According to PBEsol, monoclinic La₃Ru₂Ge₃ [C2/m] has an E_f of -0.6 eV per atom.
In the lab, AgAlSe2 (I-42d) shows a volume of 23.83 Å³/atom (diffraction). At the PBEsol level, chalcopyrite AgAlSe2 [I-42d] shows a volume of 24 Å^3/atom.
According to HSE06+D3(BJ), trigonal SnPt₃Te₈ [P3̄m1] (+2% equibiaxial strain in (0001)) has a density of states N(E) averaged over approximately EF ± 0.4 eV of 0.284 states/eV per atom.
At the optB88-vdW level, rhombohedral SrPtCl₆ [R3̄m] (remark: doubtful) shows an electron band mass of 0.41 m_e.
According to SevenNet-l3i5 (machine-learned potential), tetragonal ZrV₅Cr₂ [I4/mmm] (remark: without LO-TO splitting) has a highest-frequency Γ mode without LO–TO splitting of 261 cm⁻¹.
According to TASK, monoclinic C₂H₇NS [Cc] has a calculated energy gap of 5.5 eV.
According to LDA, rhombohedral Cs₄HgP₂ [R3̄m] (remark: doubtful: it includes the strain energy of another functional's geometry) has an E_f of -0.4 eV per atom.
Experimentally, unstrained Pt (Fm-3m) has a volume of 15.08 Å³/atom (diffraction). At the PET-MAD-S 1.6 (machine-learned potential) level, Pt (under uniaxial strain of -2.4% in the [001] direction) shows a volume of 15 Å^3/atom.
At the PBEsol level, tetragonal YbPd₂Pt [P4/mmm] (remark: without LO-TO splitting) shows a highest-frequency Γ mode without LO–TO splitting of 179 cm⁻¹.
According to r2SCAN, tetragonal Sr₂IrO₄ [I4/mmm] has a longitudinal acoustic velocity (polycrystalline average) of 5.689 km/s, a transverse elastic wave velocity in the polycrystal of 3.035 km/s and a Debye temperature from elastic constants of 420.5 K.
According to HSE06, tetragonal CsK₂InBr₄ [I4/mmm] (at 1 GPa) has a unit-cell parameter a of 6.755 Å, a cell length c of 13.44 Å, a volumetric mass density of 3.496 g cm⁻³, a mean nearest-neighbour distance of 3.306 Å, a shortest center-to-vertex distance in the K coordination polyhedron of 3.359 Å and a longest K–X distance (X = first-shell neighbor) of 3.381 Å.
According to PBEsol, BaAu2Si [R3m] has an E_f of -0.4 eV per atom.